Computed values

Compound & Space group & System & expt. & Method & Remark & Maximum zone-center phonon frequency (no LO-TO splitting) [cm⁻¹] \\
\hline
GaAl₅As₆ & No. 25 & - & - & r2SCAN meta-GGA & without LO-TO splitting & 388 \\
InB₂AlP₄ & No. 38 & - & - & PET-MAD-S 1.6+D3(BJ) (machine-learned potential) & without LO-TO splitting & 681 \\
GeSn₂N₄ & No. 11 & - & - & SevenNet-l3i5 (machine-learned potential) & without LO-TO splitting & 784 \\
Pb₃HfTi₂O₉ & No. 99 & - & - & SevenNet-l3i5 (machine-learned potential) & without LO-TO splitting & 871 \\
RbSnBr₃ (rubidium tin bromide) & No. 221 & -1% biaxial strain in the (111) plane & - & PET-MAD-S 1.6+D3(BJ) (machine-learned potential) & without LO-TO splitting & 77 \\
NbPO5 & P4/nmm & -3% biaxial strain in the (001) plane & - & RPBE & without LO-TO splitting & 1186 \\
cubic Laves phase TiCo₂ & - & - & - & DFT (PBEsol) & without LO-TO splitting & 393 \\
fluorite-type CoSi2 & Fm-3m & at 5 GPa & - & DFT-LDA & without LO-TO splitting & 364 \\
PbCdSe2 & P3m1 & - & - & PET-OMAD-S (machine-learned potential) & without LO-TO splitting & 177 \\
LaAgZnAs2 & P3m1 & +3.6% shear strain between [1-100] and [0001] & - & MACE-MPA-0 (machine-learned potential) & without LO-TO splitting & 178 \\
NaAgO & No. 216 & - & - & PET-MAD-S 1.6 (machine-learned potential) & without LO-TO splitting & 244 \\
Al₂O₃ (aluminum oxide) & No. 160 & +2.4% uniaxial strain along [0001], other dimensions held & unstrained Al2O3 (corundum, R-3c): highest zone-centre phonon = 751 cm⁻¹ (ceramic, Raman backscattering) & DFT (PBE) & without LO-TO splitting & 823 \\
Pb₄Ge₅C & No. 160 & - & - & PET-MAD-S 1.6 (machine-learned potential) & without LO-TO splitting & 601 \\
Fe₂IrNi & No. 10 & - & - & SevenNet-l3i5 (machine-learned potential) & not the ground state; without LO-TO splitting & 265 \\
TaAl & P4/mmm & +1% uniaxial strain along [001] & - & DFT (PBEsol) & without LO-TO splitting & 294 \\
Mg₃Sb₂ (magnesium antimonide) & No. 164 & -2.25% biaxial strain in the (0001) plane, other dimensions held & - & MACE-MPA-0+D3(BJ) (machine-learned potential) & without LO-TO splitting & 267 \\
Ag₂GaAlS₄ & No. 82 & +0.8% biaxial strain in the (001) plane & - & DFT (PBEsol) & without LO-TO splitting & 425 \\
TaWCo6 & P-6m2 & - & - & EAM (force field) & without LO-TO splitting & 299 \\
CuAuSn₈ & No. 21 & - & - & DFT (PBE) & without LO-TO splitting & 144 \\
VFeP & No. 216 & - & - & AM05 & without LO-TO splitting & 379 \\
hexagonal lanthanum oxysulfide & - & - & - & RPBE & without LO-TO splitting & 391 \\
Li₂TiTeO₆ & No. 25 & - & - & CHGNet 0.3.0 (machine-learned potential) & without LO-TO splitting & 756 \\
BN & - & sheet, +2.4% biaxial strain in its plane & - & PET-OMat-S+D3(BJ) (machine-learned potential) & without LO-TO splitting & 1224 \\
Cu4GeSiO8 & I-4 & - & - & MACE-MPA-0 (machine-learned potential) & without LO-TO splitting & 749 \\